Relaxed structures from a DFT study of interstitial B in GeAsSe (Pnna)

They can include metastable forms and reference structures, such as a clean host or a free molecule. Learned potentials proposed many of the starting structures, and made any amorphous part.

A periodic cell (As16BGe16Se16, charge -3), relaxed in HSE06 with forces of up to 0.15 eV/Å left:
49
Lattice="10.1717 0 0 0 10.1885 0 0 0 11.9088" pbc="T T T"
As 9.653 4.386 1.239
Se 5.442 8.607 1.291
Se 1.898 1.479 1.409
As 3.026 5.857 1.399
Se 0.196 8.468 1.36
Se 7.414 1.537 1.542
As 4.69 4.063 1.585
As 7.749 5.823 1.778
Ge 3.45 2.43 2.918
Ge 1.209 5.085 2.888
Ge 4.019 7.556 2.874
Ge 1.044 10.065 2.949
Ge 6.335 10.14 2.854
Ge 8.981 7.5 3.031
Ge 8.8 2.559 3.31
Ge 6.231 4.8 3.376
As 2.885 9.172 4.345
As 4.557 0.795 4.371
Se 2.107 3.571 4.491
Se 0.396 6.58 4.543
As 7.845 9.082 4.48
Se 5.283 6.568 4.622
As 9.581 0.59 4.682
Se 6.945 3.148 4.867
Se 9.88 3.427 7.156
Se 8.106 6.677 7.161
Se 4.632 3.41 7.342
As 7.199 0.887 7.371
Se 3.085 6.79 7.404
As 2.26 0.858 7.547
As 0.555 9.26 7.511
As 5.509 9.283 7.454
Ge 9.233 5.179 8.625
Ge 3.916 5.088 8.82
Ge 6.699 7.641 8.813
Ge 8.948 0.085 8.888
Ge 1.145 2.607 8.87
Ge 6.328 2.651 8.938
Ge 1.526 7.571 9.055
Ge 3.918 10.159 9.148
B 0.613 5.863 9.838
As 2.034 4.433 10.282
As 5.692 6.02 10.317
As 7.657 4.55 10.416
Se 8.072 8.715 10.416
Se 9.819 1.634 10.451
Se 4.918 1.526 10.583
Se 2.955 8.615 10.664
As 9.556 6.198 11.463

A periodic cell (As16BGe16Se16, charge -1, atomic moments summing to 1.1 μB), relaxed in HSE06 with forces of up to 0.17 eV/Å left:
49
Lattice="10.1717 0 0 0 10.1885 0 0 0 11.9088" pbc="T T T"
Se 5.457 8.534 1.316
Se 7.262 1.533 1.398
Se 2.06 1.563 1.383
Se 0.334 8.596 1.371
As 2.964 5.854 1.51
As 4.701 4.128 1.615
As 9.686 4.195 1.583
As 7.917 5.875 1.694
Ge 6.332 10.115 2.827
Ge 4.01 7.569 2.93
Ge 1.19 10.178 2.906
Ge 3.541 2.476 2.987
Ge 9.1 7.58 3.003
Ge 8.635 2.488 3.1
Ge 1.26 5.047 3.106
Ge 6.292 4.982 3.292
As 4.638 0.798 4.399
As 2.914 9.228 4.382
As 7.964 9.205 4.433
As 9.68 0.782 4.529
Se 2.145 3.474 4.622
Se 0.4 6.643 4.614
Se 5.364 6.653 4.655
Se 7.146 3.362 4.764
Se 9.736 3.371 7.203
Se 8.001 6.657 7.197
Se 4.755 3.443 7.288
Se 3.073 6.783 7.255
As 2.193 0.842 7.511
As 7.247 0.874 7.521
As 0.463 9.278 7.483
As 5.502 9.309 7.526
Ge 3.85 5.095 8.703
Ge 9.076 5.124 8.657
Ge 1.065 2.554 8.856
Ge 1.485 7.516 8.884
Ge 6.63 7.608 8.874
Ge 6.182 2.544 8.967
Ge 3.817 10.143 9.134
Ge 8.961 10.184 9.051
B 0.577 5.819 9.71
As 2.001 4.4 10.166
As 7.346 4.285 10.281
As 5.551 5.938 10.289
Se 9.851 1.587 10.541
Se 8.052 8.581 10.52
Se 4.746 1.562 10.602
Se 2.854 8.542 10.57
As 9.985 6.281 11.527

A periodic cell (As16BGe16Se16, atomic moments summing to 0.6 μB), relaxed in DD-RSH-CAM with forces of up to 0.15 eV/Å left:
49
Lattice="10.1717 0 0 0 10.1885 0 0 0 11.9088" pbc="T T T"
Se 5.433 8.528 1.328
Se 2.127 1.522 1.384
Se 7.22 1.55 1.398
Se 0.392 8.493 1.413
As 2.945 5.832 1.613
As 4.689 4.136 1.677
As 9.713 4.153 1.698
As 7.969 5.837 1.757
Ge 6.332 10.1 2.809
Ge 1.247 10.136 2.868
Ge 3.553 2.453 3.013
Ge 4.026 7.559 2.959
Ge 8.602 2.467 3.073
Ge 9.136 7.545 3.052
Ge 1.268 5.009 3.22
Ge 6.305 4.979 3.319
As 4.657 0.77 4.391
As 9.712 0.778 4.432
As 2.935 9.221 4.389
As 7.99 9.222 4.396
Se 5.41 6.673 4.649
Se 2.168 3.405 4.663
Se 0.409 6.627 4.678
Se 7.198 3.364 4.758
Se 7.924 6.639 7.106
Se 9.751 3.323 7.202
Se 3.135 6.735 7.235
Se 4.681 3.414 7.405
As 0.568 9.386 7.428
As 7.258 0.853 7.582
As 2.265 0.962 7.585
As 5.501 9.312 7.577
Ge 9.023 5.12 8.528
Ge 3.784 5.097 8.782
Ge 6.585 7.52 8.798
Ge 1.53 7.567 8.756
Ge 1.032 2.614 8.93
Ge 6.172 2.52 9.014
Ge 9.06 10.183 9.001
Ge 3.834 10.161 9.189
B 0.459 5.975 9.554
As 7.372 4.282 10.232
As 1.831 4.553 10.221
As 5.564 5.907 10.3
Se 2.844 8.506 10.515
Se 8.123 8.488 10.461
Se 9.842 1.549 10.557
Se 4.822 1.5 10.676
As 9.594 6.648 11.167

A periodic cell (As16BGe16Se16, charge -1), relaxed in DD-RSH-CAM with forces of up to 0.23 eV/Å left:
49
Lattice="10.1717 0 0 0 10.1885 0 0 0 11.9088" pbc="T T T"
Se 5.434 8.544 1.322
Se 2.088 1.525 1.384
Se 7.225 1.578 1.415
Se 0.351 8.481 1.353
As 2.955 5.855 1.583
As 4.695 4.152 1.677
As 9.695 4.168 1.711
As 7.943 5.844 1.784
Ge 1.213 10.107 2.846
Ge 6.322 10.12 2.808
Ge 3.534 2.463 2.989
Ge 4.024 7.576 2.953
Ge 9.13 7.561 3.033
Ge 8.604 2.478 3.105
Ge 1.276 5.039 3.196
Ge 6.294 4.976 3.353
As 4.646 0.8 4.386
As 9.714 0.776 4.449
As 2.931 9.245 4.376
As 7.983 9.233 4.383
Se 2.182 3.449 4.647
Se 0.427 6.66 4.656
Se 5.383 6.684 4.66
Se 7.173 3.344 4.788
Se 7.936 6.628 7.086
Se 9.794 3.285 7.175
Se 3.118 6.69 7.286
As 7.232 0.844 7.519
Se 4.67 3.351 7.457
As 0.597 9.348 7.458
As 5.474 9.303 7.521
As 2.276 0.945 7.618
Ge 9.093 5.122 8.488
Ge 3.805 5.056 8.824
Ge 1.536 7.543 8.831
Ge 6.572 7.533 8.755
Ge 1.039 2.611 8.944
Ge 9.031 10.187 8.942
Ge 6.276 2.534 9.057
Ge 3.872 10.139 9.194
B 0.443 5.969 9.604
As 7.534 4.434 10.281
As 1.821 4.554 10.264
As 5.614 5.928 10.297
Se 8.079 8.508 10.402
Se 9.812 1.535 10.528
Se 2.891 8.487 10.54
Se 4.905 1.425 10.682
As 9.348 6.557 11.127

A periodic cell (As16BGe16Se16, charge -2, atomic moments summing to 0.6 μB), relaxed in DD-RSH-CAM:
49
Lattice="10.1717 0 0 0 10.1885 0 0 0 11.9088" pbc="T T T"
As 9.833 4.524 1.226
Se 5.462 8.678 1.335
Se 0.149 8.91 1.396
Se 7.355 1.603 1.462
Se 2.054 1.651 1.474
As 3.138 5.926 1.454
As 4.773 4.124 1.631
As 7.965 6.026 1.56
Ge 6.368 0.041 2.852
Ge 1.321 5.158 2.931
Ge 4.085 7.641 2.93
Ge 1.145 0.099 3.003
Ge 3.561 2.555 3.034
Ge 9.056 7.699 2.953
Ge 8.848 2.625 3.09
Ge 6.421 5.02 3.203
As 4.632 0.852 4.412
Se 0.443 6.734 4.443
As 2.931 9.265 4.37
As 7.925 9.229 4.467
As 9.607 0.795 4.621
Se 2.143 3.659 4.557
Se 5.485 6.686 4.576
Se 7.18 3.416 4.698
Se 7.977 6.585 7.247
Se 3.047 6.766 7.234
Se 9.649 3.384 7.266
Se 4.762 3.45 7.285
As 0.42 9.237 7.443
As 2.15 0.792 7.474
As 5.486 9.281 7.546
As 7.208 0.847 7.555
Ge 3.832 5.089 8.668
Ge 1.026 2.502 8.808
Ge 9.016 5.102 8.778
Ge 1.437 7.473 8.851
Ge 6.619 7.584 8.882
Ge 6.114 2.509 8.978
Ge 8.943 10.13 9.043
Ge 3.76 10.106 9.114
B 0.548 5.79 9.756
As 1.996 4.338 10.091
As 7.231 4.245 10.311
As 5.489 5.937 10.279
Se 9.856 1.529 10.502
Se 2.781 8.515 10.544
Se 8.043 8.536 10.505
Se 4.646 1.548 10.565
As 0.596 6.371 11.701

A periodic cell (As16BGe16Se16, charge -3), relaxed in DD-RSH-CAM with forces of up to 0.13 eV/Å left:
49
Lattice="10.1717 0 0 0 10.1885 0 0 0 11.9088" pbc="T T T"
As 9.654 4.393 1.241
Se 5.444 8.603 1.318
Se 1.913 1.477 1.409
As 3.037 5.85 1.436
Se 0.204 8.468 1.382
Se 7.405 1.528 1.544
As 4.686 4.058 1.597
As 7.762 5.83 1.786
Ge 3.44 2.433 2.92
Ge 1.206 5.085 2.89
Ge 4.025 7.557 2.883
Ge 1.052 10.072 2.933
Ge 6.336 10.143 2.853
Ge 8.988 7.501 3.03
Ge 8.78 2.546 3.297
Ge 6.235 4.804 3.363
As 2.879 9.174 4.326
As 4.547 0.791 4.352
Se 2.09 3.563 4.475
Se 0.393 6.579 4.529
As 7.857 9.085 4.462
As 9.584 0.584 4.646
Se 5.289 6.56 4.605
Se 6.942 3.16 4.843
Se 9.884 3.436 7.179
Se 8.098 6.68 7.182
As 7.2 0.88 7.396
Se 4.631 3.418 7.355
Se 3.08 6.778 7.416
As 0.564 9.268 7.538
As 5.514 9.29 7.479
As 2.257 0.857 7.565
Ge 9.233 5.188 8.625
Ge 3.919 5.087 8.818
Ge 6.702 7.648 8.82
Ge 8.949 0.084 8.9
Ge 1.141 2.604 8.873
Ge 6.315 2.641 8.937
Ge 1.534 7.566 9.059
Ge 3.914 10.159 9.156
B 0.616 5.859 9.838
As 2.039 4.428 10.264
As 5.703 6.018 10.302
Se 9.815 1.642 10.437
As 7.659 4.549 10.4
Se 8.058 8.729 10.409
Se 4.911 1.527 10.566
Se 2.952 8.614 10.651
As 9.55 6.194 11.451

A periodic cell (As16BGe16Se16, charge -1, atomic moments summing to 1.1 μB), relaxed in DD-RSH-CAM with forces of up to 0.12 eV/Å left:
49
Lattice="10.1717 0 0 0 10.1885 0 0 0 11.9088" pbc="T T T"
Se 5.45 8.518 1.345
Se 7.246 1.539 1.421
Se 2.079 1.571 1.392
Se 0.328 8.604 1.39
As 2.948 5.856 1.543
As 4.687 4.149 1.645
As 9.686 4.178 1.618
As 7.934 5.862 1.701
Ge 6.319 10.114 2.824
Ge 1.193 0 2.89
Ge 4.007 7.567 2.948
Ge 3.535 2.489 2.997
Ge 9.102 7.581 2.999
Ge 8.615 2.49 3.101
Ge 1.252 5.039 3.129
Ge 6.297 4.994 3.294
As 4.623 0.799 4.386
As 2.908 9.238 4.37
As 7.967 9.214 4.409
As 9.674 0.785 4.497
Se 2.144 3.472 4.627
Se 0.398 6.652 4.599
Se 5.375 6.661 4.647
Se 7.139 3.365 4.748
Se 9.731 3.368 7.22
Se 8.005 6.653 7.206
Se 4.757 3.446 7.292
Se 3.073 6.788 7.261
As 2.19 0.831 7.524
As 7.245 0.869 7.534
As 0.46 9.284 7.499
As 5.515 9.306 7.543
Ge 3.85 5.095 8.686
Ge 9.075 5.125 8.656
Ge 1.06 2.546 8.848
Ge 1.49 7.518 8.879
Ge 6.643 7.603 8.874
Ge 6.181 2.548 8.954
Ge 3.826 10.149 9.133
Ge 8.953 10.172 9.059
B 0.579 5.821 9.692
As 2.007 4.388 10.132
As 7.341 4.278 10.264
As 5.554 5.925 10.263
Se 9.85 1.583 10.516
Se 2.855 8.551 10.547
Se 8.039 8.578 10.518
Se 4.757 1.57 10.578
As 10.048 6.254 11.54

A periodic cell (As16BGe16Se16, atomic moments summing to 0.6 μB), relaxed in r2SCAN+rVV10:
49
Lattice="10.1717 0 0 0 10.1885 0 0 0 11.9088" pbc="T T T"
Se 0.28 8.653 1.117
Se 2.07 1.836 1.177
Se 5.744 8.536 1.255
Se 7.241 1.714 1.419
As 3.105 5.922 1.409
As 4.83 4.177 1.581
As 9.802 4.278 1.641
As 8.026 5.992 1.638
Ge 1.39 0.008 2.543
Ge 4.068 7.744 2.748
Ge 6.361 0.025 2.823
Ge 3.585 2.516 2.896
Ge 9.105 7.803 2.856
Ge 8.735 2.589 3.076
Ge 1.443 5.145 3.064
Ge 6.351 5.149 3.275
B 3.016 9.361 3.539
As 4.4 0.611 4.245
As 9.954 0.846 4.324
As 8.095 9.397 4.412
Se 2.271 3.579 4.607
Se 0.489 6.837 4.551
Se 5.281 6.784 4.611
Se 7.346 3.589 4.752
As 2.142 8.629 5.225
Se 4.693 3.556 7.331
Se 9.827 3.571 7.302
Se 7.934 6.717 7.26
Se 2.928 6.713 7.406
As 7.211 0.931 7.533
As 5.426 9.395 7.518
As 2.098 0.937 7.629
As 0.348 9.374 7.674
Ge 8.883 5.168 8.766
Ge 3.767 5.076 8.889
Ge 6.512 7.687 8.913
Ge 0.972 2.604 9.04
Ge 6.132 2.605 8.973
Ge 1.506 7.7 9.057
Ge 3.809 0.077 9.189
Ge 8.822 0.07 9.196
As 7.223 4.297 10.39
As 0.349 6.022 10.416
As 5.472 6.019 10.391
As 2.068 4.255 10.491
Se 7.922 8.607 10.595
Se 4.725 1.684 10.663
Se 9.651 1.708 10.681
Se 2.952 8.66 10.694
